Computed values

G0W0 and the Bethe-Salpeter equation, for the lowest exciton, which may be dark or indirect predicts that Zn₃P₂S₈ (P4̄n2) (using the r²SCAN-relaxed structure) has a calculated optical gap of 3.76 eV. Experimentally, it has a band gap of 3.12 eV (optical).
r²SCAN with independent particles and HSE06's gap, where absorption reaches 1 per μm gives CsGeB₃O₇ (Pna2₁) (using the r²SCAN-relaxed structure) a calculated optical gap of 7.31 eV. When it is measured, the band gap is 5.76 eV.
G0W0 and the Bethe-Salpeter equation, for the lowest exciton, which may be dark or indirect gives α-Al₂SrO₄ (using the r²SCAN-relaxed structure) a calculated optical gap of 6.57 eV. Experiment gives it a band gap of 6.5 eV.
r²SCAN with independent particles and HSE06's gap, where absorption reaches 1 per μm predicts that delafossite InAgO₂ (using the r²SCAN-relaxed structure) (remark: by direct transitions alone, 1.90 eV above the indirect gap) has a calculated optical gap of 3.52 eV. Measurements on it find a band gap of 2.1 eV (3-layer polytype, powder, diffuse reflectance).
r²SCAN with independent particles and HSE06's gap, where absorption reaches 1 per μm gives GaF3 (R-3c) (on the r2SCAN structure) a calculated optical gap of 8.01 eV. Measurements on it find a band gap of 9.8 eV.
G0W0 and the Wannier-Mott model, for the lowest exciton, which may be dark or indirect gives KSbSe2 (P-1) (on the r2SCAN+rVV10 structure) (remark: with the binding by the Wannier–Mott model) a calculated optical gap of 2.33 eV.
r²SCAN with independent particles and HSE06's gap, where absorption reaches 1 per μm gives CoP₂ (P2₁/c) (using the r²SCAN-relaxed structure) a calculated optical gap of 1.19 eV. Experimentally, CoP2 (P21/c) has a band gap of 0.34 eV (powder, temperature dependence of resistivity).
r²SCAN with independent particles and HSE06's gap, where absorption reaches 1 per μm gives zinc-blende BP (F-43m) (on the r2SCAN structure) (remark: by direct transitions alone, 2.38 eV above the indirect gap) a calculated optical gap of 4.34 eV. When it is measured, the band gap is 2.0 eV (298 K).
G0W0 and the Bethe-Salpeter equation, for the lowest exciton, which may be dark or indirect gives Y3Sc2Al3O12 (Ia-3d) (on the r2SCAN structure) a calculated optical gap of 6.39 eV. Experimentally, Y3Sc2Al3O12 (Ia-3d) has a band gap of 6.0 eV (garnet, 298 K).
r²SCAN+rVV10 with independent particles and HSE06's gap, where absorption reaches 1 per μm predicts that Na2ZnSn2S6 (Fdd2) (on the r2SCAN+rVV10 structure) has a calculated optical gap of 2.89 eV. Experimentally, Na2ZnSn2S6 (Fdd2) has a band gap of 2.71 eV (orthorhombic).
G0W0 and the Wannier-Mott model, for the lowest exciton, which may be dark or indirect predicts that 1T-PtS₂ (P3̄m1) (geometry: r2SCAN-rVV10) (remark: estimated for the indirect exciton, with the direct one at 1.46 eV, and with the binding by the Wannier–Mott model) has a calculated optical gap of 1.17 eV. In the lab, PtS2 (P-3m1) shows a band gap of 0.95 eV (layer-type structure).
r²SCAN with independent particles and G0W0's gap, where absorption reaches 1 per μm gives Be3Al2Si6O18 (P6/mcc) (on the r2SCAN structure) (remark: by direct transitions alone, 0.90 eV above the indirect gap) a calculated optical gap of 9.87 eV. Measurements on it find a band gap of 8.9 eV (single crystal, 300 K, estimate from VUV reflection and luminescence excitation spectra).